According to DFT (r2SCAN), a (1 1 0)-oriented zincblende zinc(II) sulfide surface has an ionization potential of 6.31 eV. When it is measured, the ionisation energy is 7.5 eV ((110) face, photoemission).
At the r²SCAN+rVV10 level, a (0 0 1)-oriented Tl2SrTe2 surface (P4/nmm) shows an ionization potential of 3.96 eV.
At the DFT (r2SCAN) level, the (110) surface of MnO2 (Pbcn) shows an ionization potential of 7.02 eV.
According to r²SCAN+rVV10, a (0 1 1)-oriented HBO surface (Pmmn) has an ionization potential of 8.42 eV.